Computed values

Calculations on HgZn₃Se₂S₂ (Fmm2, no. 42) with DFT-HSE06 yield a formation energy of -0.75 eV per atom.
With DFT-PBEsol, we obtain for LiAg₃ (Pm3̄m, no. 221) (compare: elements) a volume in PBEsol of 15.96 Å³ per atom and a formation energy in PBEsol of -0.136 eV per atom.
With DFT-HSE06, we obtain for BiThNSe₂ (P4/nmm, no. 129) a formation energy of -1.23 eV per atom.
With DFT-HSE06, we obtain for Cs₂Se₂S (Pmc2₁, no. 26) a calculated least direct gap of 1.90 eV and a calculated band gap with spin-orbit coupling of 1.85 eV.
With DFT-r2SCAN, we obtain for Pd₂PtCd₂In (Pmc2₁, no. 26) a formation energy of -0.48 eV per atom.
With DFT-r2SCAN, we obtain for Ti2Ag5B2 (P-3m1) a volume of 14.6 Å³ per atom.
Calculations on Bi₈Te (Pnma, no. 62) (non-spin-polarized) with r2SCAN+rVV10 yield a formation energy of -0.03 eV per atom.
Calculations on NaAgIn₂Se₄ (R3̄m, no. 166) with r2SCAN+rVV10 yield a bulk modulus of 56 GPa.
Calculations on AgHgGaTe3 (Cm) with DFT-r2SCAN yield a formation energy of -0.28 eV per atom.
With DFT-r2SCAN, we obtain for Mg₃Pd₅Cu (I4mm, no. 107) a shear modulus of 47 GPa and a Young's modulus of 124 GPa.
With DFT-PBEsol, we obtain for Ta₃Se₂ (I4/mmm, no. 139) a volume of 19.1 Å³ per atom.
With derived from harmonic phonons (r2SCAN+U, with PBEsol+U's Born charges), we obtain for MgMnO2 (R-3m) a harmonic heat capacity per volume at 298 K by r2SCAN+U of 3.27 MJ/(m³·K).
With r2SCAN+rVV10, we obtain for ZnB₄N₄ (P6̄m2, no. 187) a calculated band gap of 0.00 eV.
Calculations on Mg₆Pd₃Sn (P4/mmm, no. 123) with DFT-r2SCAN yield a magnetic moment of 0.00 μB per atom.
Calculations on LaCuO₂ (P6₃/mmc, no. 194) with PBEsol, at 300 K with vibrations yield a volume at 300 K with vibrations by PBEsol of 17.78 Å³ per atom. When LaCuO2 (R-3m) is measured, the volume is 18.10 Å³/atom (diffraction).
With PBEsol, with HSE06's band energies, we obtain for TmMgAgAs₂ (P3m1, no. 156) (carriers: holes) an acoustic phonons' share of the holes' resistance, to the nearest 5% of 5 % and a holes' density-of-states mass on HSE06's bands of 0.58 mₑ.
With r2SCAN+U, we obtain for CuNiO2 (C2/m) (temperature: 300) (remark: without scattering by spins) a lattice thermal conductivity in its best direction at 300 K by the Boltzmann equation in r2SCAN+U of 34.17 W/(m K), a mean lattice thermal conductivity with one isotope of each element at 300 K by the Boltzmann equation in r2SCAN+U of 30.45 W/(m K), a lattice thermal conductivity along a at 300 K by the Boltzmann equation in r2SCAN+U of 24.83 W/(m K), a lattice thermal conductivity along b at 300 K by the Boltzmann equation in r2SCAN+U of 34.17 W/(m K) and a lattice thermal conductivity along c at 300 K by the Boltzmann equation in r2SCAN+U of 25.05 W/(m K).
Calculations on Cs₄AgBr₂Cl (P4/mmm, no. 123) with DFT-r2SCAN yield a calculated least direct gap of 2.20 eV.
With DFT-HSE06, we obtain for PbLaY₃Ge₃O₁₃ (P6₃, no. 173) a calculated least direct gap of 5.52 eV and a calculated band gap with spin-orbit coupling of 5.05 eV.
Calculations on Ga₂AlV₃O₁₂ (C2/m, no. 12) with r2SCAN+U yield a calculated band gap of 2.70 eV.
With Boltzmann transport at a constant relaxation time (r2SCAN's bands fitted to HSE06's, with spin-orbit coupling), we obtain for GaSn₂Bi (I4̄2d, no. 122) a complexity factor with 10²⁰ holes per cm³ at 300 K of 1.3.
With r2SCAN+rVV10, we obtain for a (112̄0)-oriented BeInAsTe surface (R3m, no. 160) a surface energy of 0.61 J/m².
Calculations on ZrSiO (P4/nmm, no. 129) with DFT-r2SCAN yield a volume of 13.2 Å³ per atom.
Calculations on a (010)-oriented Cs₃Nb₂SbO₆F₆ surface (P2/c, no. 13) with DFT-r2SCAN yield a surface energy of 0.34 J/m².